{"compound": "cubic ZrP", "space_group": "Fm-3m, No. 225", "method": "r2SCAN meta-GGA", "formation energy [eV per atom]": -1.5}
{"compound": "cubic ScNi2Pb", "space_group": "Fm-3m, No. 225", "method": "r2SCAN meta-GGA", "formation energy [eV per atom]": -0.3}
{"compound": "LiLuO2", "space_group": "I41/amd", "method": "r2SCAN meta-GGA", "formation energy [eV per atom]": -3.2}
{"compound": "NaTaXe2Cl6", "space_group": "Fm-3m", "method": "r2SCAN+rVV10", "formation energy [eV per atom]": -1.4}
{"compound": "triclinic KBa4Nb3S12", "space_group": "P1, No. 1", "method": "r2SCAN+rVV10", "formation energy [eV per atom]": -1.7}
{"compound": "Hf6Be23", "space_group": "Fm-3m", "method": "r2SCAN meta-GGA", "formation energy [eV per atom]": -0.2}
{"compound": "tetragonal BaC4O4", "space_group": "I4/mcm, No. 140", "method": "r2SCAN meta-GGA", "formation energy [eV per atom]": -1.3}
{"compound": "K2Li3LuO4", "space_group": "P-1", "method": "r2SCAN meta-GGA", "formation energy [eV per atom]": -2.2}
{"compound": "Ba2(O2)F2", "space_group": "C2/m", "method": "r2SCAN meta-GGA", "formation energy [eV per atom]": -3.1}
{"compound": "cubic Ba2TaSbO6", "space_group": "Fm-3m, No. 225", "method": "r2SCAN+rVV10", "formation energy [eV per atom]": -2.8}
{"compound": "orthorhombic KMoAsO6", "space_group": "Ima2, No. 46", "system": "ISPIN = 1", "method": "r2SCAN meta-GGA", "formation energy [eV per atom]": -1.8}
{"compound": "rhombohedral K4Po2Te", "space_group": "R-3m, No. 166", "method": "r2SCAN+rVV10", "formation energy [eV per atom]": -1.0}
{"compound": "orthorhombic Sr2Mg2SbAs3", "space_group": "Imm2, No. 44", "method": "r2SCAN+rVV10", "formation energy [eV per atom]": -1.0}
{"compound": "monoclinic BiSbBr2", "space_group": "C2/m, No. 12", "method": "r2SCAN+D4", "formation energy [eV per atom]": -0.5}
{"compound": "hexagonal CaAuBi", "space_group": "P6_3mc, No. 186", "method": "r2SCAN meta-GGA", "formation energy [eV per atom]": -0.8}
{"compound": "orthorhombic ThAlH2", "space_group": "Cmcm, No. 63", "method": "r2SCAN+rVV10", "formation energy [eV per atom]": -0.5}
{"compound": "hexagonal Zr5CuPb3", "space_group": "P6_3/mcm, No. 193", "method": "r2SCAN meta-GGA", "formation energy [eV per atom]": -0.4}
{"compound": "rhombohedral Bi3TeBr", "space_group": "R3m, No. 160", "method": "rev-vdW-DF2", "formation energy [eV per atom]": -0.3}
{"compound": "orthorhombic GaAlSe3", "space_group": "Cmc2_1, No. 36", "method": "r2SCAN meta-GGA", "formation energy [eV per atom]": -0.8}
{"compound": "monoclinic ICl", "space_group": "P2_1/c, No. 14", "method": "rev-vdW-DF2", "formation energy [eV per atom]": -0.2, "experimental value": "formation enthalpy = -35 kJ/mol (monoclinic)"}
{"compound": "rhombohedral Li5NCl2", "space_group": "R-3m, No. 166", "method": "r2SCAN meta-GGA", "formation energy [eV per atom]": -1.3}
{"compound": "monoclinic Ni3Si7P10", "space_group": "C2, No. 5", "method": "r2SCAN meta-GGA", "formation energy [eV per atom]": -0.3}
{"compound": "orthorhombic LiCa2Pt2", "space_group": "Immm, No. 71", "method": "GGA-PBEsol", "formation energy [eV per atom]": -0.8}
{"compound": "rhombohedral Nb2CN", "space_group": "R-3m, No. 166", "method": "r2SCAN meta-GGA", "formation energy [eV per atom]": -0.9}
{"compound": "orthorhombic Li3SrNi3N3", "space_group": "Pmm2, No. 25", "method": "r2SCAN+rVV10", "formation energy [eV per atom]": -0.4}
{"compound": "orthorhombic AgAuBr4", "space_group": "Ibam, No. 72", "method": "r2SCAN+rVV10", "formation energy [eV per atom]": -0.3}
{"compound": "rock salt MgSe", "method": "HSE06 hybrid DFT", "formation energy [eV per atom]": -1.4, "experimental value": "formation enthalpy = -293 kJ/mol (powder, tabulated experimental enthalpy)"}
{"compound": "orthorhombic Li3Be2I7", "space_group": "Cmce, No. 64", "method": "r2SCAN+rVV10", "formation energy [eV per atom]": -1.0}
{"compound": "YMg2Ru2", "space_group": "I4/mmm", "method": "GGA-PBEsol", "formation energy [eV per atom]": 0.0}
{"compound": "orthorhombic Ra2AuTl", "space_group": "Pmma, No. 51", "method": "GGA-PBEsol", "formation energy [eV per atom]": -0.5}
{"compound": "orthorhombic AlPS4", "space_group": "P222, No. 16", "method": "rev-vdW-DF2", "formation energy [eV per atom]": -0.6}
{"compound": "monoclinic Ba3Al2Te6", "space_group": "C2/c, No. 15", "method": "r2SCAN+rVV10", "formation energy [eV per atom]": -1.4}